DFT results

intermetallic ScPtGa (P6_3/mmc), on the lattice of TiPtGa; r²SCAN+SOC; calculated Eg 0.00 eV
intermetallic TiIrBi (F-43m), at 2 GPa; HSE; calculated Eg 1.54 eV
TiMoS3Te (P3m1); HISS; calculated Eg 0.00 eV
TiTe (Pnma), on the lattice of ZrTe; HSE; calculated Eg 0.00 eV
TiV2MoSe6 (titanium vanadium molybdenum selenide) (R3); GGA-PBEsol (remark: doubtful); calculated Eg 0.00 eV
intermetallic RuGa2 (Fddd), at 3 GPa; HSEsol; calculated Eg 0.60 eV [expt.: RuGa2 (Fddd) at ambient pressure: band gap 0.42 eV (thermal gap)]
2H-germanium carbide; HSE; calculated Eg 3.26 eV
Cd4S2SeTe (R3m); r²SCAN0; calculated Eg 1.67 eV
zinc-blende ZnSe (F-43m), +3% uniaxial strain along [001]; GW (G0W0@HSE06); calculated Eg 2.82 eV [expt.: unstrained ZnSe (zincblende, F-43m): band gap 2.7 eV (298 K)]
Ca2ZnSi (calcium zinc silicide) (Amm2); HSE; calculated Eg 0.00 eV
silicon(IV) oxide (C2), -2.4% biaxial strain in the (010) plane, other dimensions held; r²SCAN; calculated Eg 6.50 eV [expt.: unstrained SiO2 (phase not stated): band gap 9.0 eV (300 K)]
In2Al2AsP3 (P3m1); HSE; calculated Eg 1.69 eV
ZrO2 (P42/nmc), +1% biaxial strain in the (100) plane; HSE; calculated Eg 5.69 eV [expt.: unstrained ZrO2 (tetragonal, P42/nmc): band gap 5.8 eV]
intermetallic SrCa3Zn2 (P4/mmm); r²SCAN; calculated Eg 0.00 eV
AuBiS2 (R-3m), +1.5% biaxial strain in the (0001) plane; HSE; calculated Eg 1.14 eV
SrCa4O5 (strontium calcium oxide) (C2/m); HISS; calculated Eg 6.01 eV
Cd3Zn2Se2Te3 (R3m); HSE; calculated Eg 1.05 eV
Cd3HgSTe3 (Pm), at 1.5 GPa; GGA-PBEsol (remark: doubtful: the gap is so narrow that the bands may be crossed or inverted); calculated Eg 0.12 eV
TiNbC (titanium niobium carbide) (I4_1md); HSE; calculated Eg 0.00 eV
magnesium boronitride (P4/mmm), at 4 GPa; r²SCANh; calculated Eg 1.27 eV
Na2YBiSe4 (sodium yttrium bismuth selenide) (P2/m), on the lattice of Na2AcBiSe4; HSE; calculated Eg 2.05 eV
Zn3NF3 (Pm-3m); HSE; calculated Eg 2.79 eV
CuHf2As3 (copper hafnium arsenide) (P-4m2); r²SCAN; calculated Eg 0.00 eV
Ga2TeSe (R3m), -1.5% biaxial strain in the (0001) plane; optB88-vdW; calculated Eg 0.40 eV [expt.: GaTe0.5Se0.5 (alloy, monoclinic, C2/m): band gap 1.8 eV (nanostructure, photoluminescence)]
TiNiSi (titanium nickel silicide) (P4/nmm), on the lattice of ZrNiSi; HSE; calculated Eg 0.00 eV
InGa5Al2P8 (indium gallium aluminum phosphide) (R3m); HSE; calculated Eg 1.86 eV
Zr2Mg3Ge (zirconium magnesium germanide) (Pmm2); HSE12s; calculated Eg 0.00 eV
SrTe (P63/mmc), +2.4% uniaxial strain along [11-20]; revPBE0; calculated Eg 3.26 eV [expt.: unstrained SrTe (Fm-3m): smallest direct gap 3.6 eV (optical spectroscopy)]
SrCa4CdS6 (C2/m), on the lattice of SrCa4CdSe6; HISS+SOC; calculated Eg 3.68 eV
zinc monosulfide (P3m1), +1.6% biaxial strain in the (0001) plane; GW (G0W0@PBE); calculated Eg 3.19 eV [expt.: unstrained ZnS (phase not stated): band gap 3.54 eV (298 K)]
wolfram (Pm-3n); HSEsol+SOC; calculated Eg 0.00 eV [expt.: band gap 0 eV (β, a metal, no gap)]
ZnO (P3m1); TASK; calculated Eg 1.94 eV [expt.: ZnO (phase not stated): band gap 3.37 eV (bulk literature value)]